DFT results

At the MS2 level, Mg4WSiO8 in P3m1 shows a calculated bandgap energy of 0.00 eV.
At the DFT-PBE level, trigonal ordered HfS0.25Se1.5Te0.25 in P3m1 shows a calculated bandgap energy of 0.00 eV.
According to DFT-r2SCAN, orthorhombic W3Ta3PtAg in Pmmm (biaxially strained by -0.75% in the (001) plane) has a calculated bandgap energy of 0.00 eV.
According to PW91, orthorhombic ordered In0.75Ga0.25P0.75As0.25 in Pmm2 has a calculated bandgap energy of 0.21 eV.
At the PBE+D3(BJ) level, monoclinic ordered GaP0.25As0.75 in Pm shows a calculated bandgap energy of 0.65 eV. Experimentally, GaP0.25As0.75 (alloy, F-43m) has a band gap of 1.72 eV (film, photoluminescence).
At the revTPSS level, orthorhombic ordered In0.5Al0.5P0.5Sb0.5 in Pmm2 shows a calculated bandgap energy of 0.00 eV.
At the DFT-HSE06 level, rhombohedral YSc2Ga2N5 in R-3m (cell parameters taken from YSc2In2N5) shows a calculated bandgap energy of 2.16 eV.
At the HSE06@PBE level, wurtzite LiI shows a calculated bandgap energy of 5.25 eV. As measured, LiI (P63mc) has an optical gap of 6.12 eV (film, exciton spectrum).
At the DFT-PBEsol level, orthorhombic TiVGe2 in Pmmm (at a pressure of 3 GPa) shows a calculated bandgap energy of 0.00 eV.
At the GLLB-SC level, BaPbAsI in Pmm2 shows a calculated bandgap energy of 0.97 eV.
At the PBE0 level, Cu2ZnSnSe4 in I-42m (at 2 GPa) shows a calculated bandgap energy of 1.34 eV. When Cu2ZnSnSe4 (tetragonal (kesterite or stannite), I-4) at ambient pressure is measured, the band gap is 0.95 eV (300 K, spectroscopic ellipsometry).
According to HSE06@PBE, trigonal MgCd2Te3 in P3m1 (biaxially strained by +2% in the (0001) plane) has a calculated bandgap energy of 1.69 eV.